Mg₂PN₃ (space group Cmc2₁, #36), ε_biax = +1.2% in the (100) plane; HSE06 hybrid DFT; mean atomic volume 10.9 Å^3/atom [observed: unstrained Mg2PN3 (Cmc21): volume = 10.87 Å³/atom (diffraction)]
SnGe₃Se₂Te₂ (space group R3m, #160); rev-vdW-DF2; mean atomic volume 26.4 Å^3/atom
ordered Sn₀.₆Si₀.₄ (space group R-3m, #166), ε_biax = +1% in the (0001) plane; vdW-DF-C09; mean atomic volume 29.6 Å^3/atom
In2GaPAs2 (space group Pm); DFT (PBEsol); mean atomic volume 25.4 Å^3/atom
SiO₂ (space group P6₃22, #182), uniaxial strain ∥ [0001]: -0.8%; PET-OMat-S (machine-learned potential); mean atomic volume 16.2 Å^3/atom [observed: unstrained SiO2 (P3121): volume = 12.58 Å³/atom (diffraction)]
Cs₂K₂ZnBi₂ (space group R-3m, #166); N12; mean atomic volume 50.5 Å^3/atom
AgBiS2 (space group P4mm); MACE-MPA-0 (machine-learned potential); mean atomic volume 24.0 Å^3/atom [observed: AgBiS2 (P-3m1): volume = 22.79 Å³/atom (diffraction)]
MgZrF₆ (space group P4/mmm, #123), ε_biax = +0.8% in the (001) plane; DFT-LDA; mean atomic volume 16.4 Å^3/atom
Sn2Ge5Te7 (space group R-3m), +2% uniaxial strain along [0001]; DFT (PBEsol); mean atomic volume 27.4 Å^3/atom
Ti₃W₃CN₅ (space group P3m1, #156); DFT (PBEsol); mean atomic volume 9.7 Å^3/atom
PtPdSi (space group Amm2); PET-OMat-S (machine-learned potential); mean atomic volume 14.6 Å^3/atom
Cl (space group I-43m, #217); r2SCAN+D3(BJ) (remark: doubtful: two programs disagree under rev-vdW-DF2); mean atomic volume 45.1 Å^3/atom [observed: Cl (Cmce): volume = 29.05 Å³/atom (diffraction)]
Sr3C (space group Cmme), at 2 GPa; r2SCAN meta-GGA; mean atomic volume 32.7 Å^3/atom
YGe₂ (space group I4₁/amd, #141), ε_biax = +2% in the (001) plane; r2SCAN meta-GGA; mean atomic volume 22.2 Å^3/atom
HfTi5Ga4 (space group P4/m); r2SCAN meta-GGA; mean atomic volume 16.7 Å^3/atom
Al₄B₃P₃As₄ (space group R3m, #160); DFT (PBEsol); mean atomic volume 17.8 Å^3/atom
RuIrCo (space group P3m1), at 8 GPa; PET-OMat-S (machine-learned potential); mean atomic volume 12.8 Å^3/atom
Ta2W9Mo (space group P-3m1), -1.6% biaxial strain in the (11-20) plane; PET-OMAD-S (machine-learned potential); mean atomic volume 15.7 Å^3/atom
In₃GaAl₃Sb₇ (space group R3m, #160); DFT (PBEsol); mean atomic volume 31.4 Å^3/atom
CuPtAl₁₂ (space group R-3, #148); EAM (force field); mean atomic volume 15.9 Å^3/atom
IrNiCu₂Ag₃ (space group Cm, #8); DFT (PBEsol); mean atomic volume 13.9 Å^3/atom
Au₂CuIn₄ (space group C2/m, #12), pressurized to 1 GPa; MACE-MPA-0 (machine-learned potential); mean atomic volume 21.6 Å^3/atom
Zr₅TaRu₈Ga₂ (space group P2/m, #10); r2SCAN meta-GGA; mean atomic volume 16.1 Å^3/atom
C₁₈H₁₆N₂O₄ (space group P-1, #2); HSE06+D3; mean atomic volume 9.5 Å^3/atom [observed: volume = 9.92 Å³/atom (293 K, diffraction)]
CsCo₂Se₂ (space group I4/mmm, #139); MS-PBEl (remark: doubtful: it relaxed to a cell whose proportions differ from the given one's by over 8%); mean atomic volume 24.1 Å^3/atom
Gd₄PtHg₂Ga (space group Pmmm, #47), uniaxial strain ∥ [010]: -0.75%; HISS; mean atomic volume 24.6 Å^3/atom
BaZrN2 (space group R-3m); r2SCAN meta-GGA; mean atomic volume 15.9 Å^3/atom
Fe₃Al₂Si (space group P-3m1, #164), ε_biax = +2% in the (0001) plane; SevenNet-l3i5 (machine-learned potential); mean atomic volume 11.6 Å^3/atom
BaPd₂Al₅ (space group Immm, #71); r2SCAN meta-GGA; mean atomic volume 19.8 Å^3/atom
CsTaAs₂O₈ (space group C2/m, #12), ε_biax = -0.5% in the (010) plane; DFT (PBEsol); mean atomic volume 17.8 Å^3/atom
InGa₆P₄Sb₃ (space group Cm, #8); PET-OMat-S (machine-learned potential); mean atomic volume 25.2 Å^3/atom
LaAuCu₂ (space group Amm2, #38); r2SCAN meta-GGA; mean atomic volume 19.1 Å^3/atom